Calculated properties

hexagonal La3Zn4Si2 [P-62m, #189] | HSE06 | cell volume per atom: 22.2 Å^3/atom
hexagonal LiO [P63/mmc, #194] | r²SCAN | cell volume per atom: 7.9 Å^3/atom; vs expt.: volume = 8.47 Å³/atom (diffraction)
Au9InSn2 [P-6m2], +3% biaxial strain in the (0001) plane | PBEsol | cell volume per atom: 20.5 Å^3/atom
monoclinic SnZnO2 [P21/m, #11], 10 GPa | r2SCAN+D3(BJ) | cell volume per atom: 13.0 Å^3/atom
orthorhombic HfAlGe [Cmcm, #63] | PBEsol | cell volume per atom: 17.5 Å^3/atom
trigonal CrV2MoN4 [P-3m1, #164], biaxial ε∥ = -1%, (0001) plane | r²SCAN | cell volume per atom: 8.6 Å^3/atom
trigonal Pd2AuTe6 [P-31m, #162], P-31m configuration, 33% heteroatomic pairs | PBEsol | cell volume per atom: 24.3 Å^3/atom
cubic MnCo2Pb [Fm-3m, #225], uniaxial [001] strain of -1.5% | MS-B86bl | cell volume per atom: 13.9 Å^3/atom
monoclinic Mg8Cu5AuGe2 [C2/m, #12] | r²SCAN | cell volume per atom: 16.2 Å^3/atom
triclinic NaAgI6 [P-1, #2] | AM05 (remark: doubtful: it relaxed to a cell whose proportions differ from the given one's by over 8%) | cell volume per atom: 40.8 Å^3/atom
cubic PbO [Pm-3m, #221] | r²SCAN | cell volume per atom: 16.1 Å^3/atom; vs expt.: PbO (P4/nmm): volume = 19.67 Å³/atom (182 K, diffraction)
trigonal Hf2SnS3Se3 [P3m1, #156] | rev-vdW-DF2 | cell volume per atom: 23.7 Å^3/atom
Sc4Ag2CuAl [R-3m] | vdW-DF3-opt2 | cell volume per atom: 18.9 Å^3/atom
Ba2Ag2Zn4GaPb [C2], -1.6% uniaxial strain along [010] | PET-OMAD-S (machine-learned potential) | cell volume per atom: 23.1 Å^3/atom
orthorhombic KNaNb2O6 [Amm2, #38] | MS0 | cell volume per atom: 12.8 Å^3/atom
cubic BaPbO3 | MS2 | cell volume per atom: 16.0 Å^3/atom; vs expt.: BaPbO3 (C2/m): volume = 15.47 Å³/atom (diffraction)
hexagonal RhCu7 [P-6m2, #187] | PBEsol | cell volume per atom: 13.0 Å^3/atom
CdPd2Zn [Fm-3m] | MACE-MPA-0 (machine-learned potential) | cell volume per atom: 16.1 Å^3/atom
Pb4Cd2TeSSe4 [C2], -0.8% biaxial strain in the (100) plane | HSE06 | cell volume per atom: 27.5 Å^3/atom
H-type La2Si2O7 [P-1, #2] | r²SCAN | cell volume per atom: 13.2 Å^3/atom; vs expt.: volume = 13.17 Å³/atom (diffraction)
D022 NbPd3 [I4/mmm, #139], biaxial ε∥ = -1.2%, (001) plane | r²SCAN | cell volume per atom: 15.1 Å^3/atom; vs expt.: unstrained NbPd3 (I4/mmm): volume = 14.90 Å³/atom (diffraction)
tetragonal Hf2Pt2Co2ZnGa [P-4m2, #115] | PBEsol | cell volume per atom: 14.9 Å^3/atom
orthorhombic Ti2Pd2GaSb [Ama2, #40], 2.5 GPa | PBEsol | cell volume per atom: 17.9 Å^3/atom
orthorhombic SrIrIn [Pnma, #62] | LDA | cell volume per atom: 22.5 Å^3/atom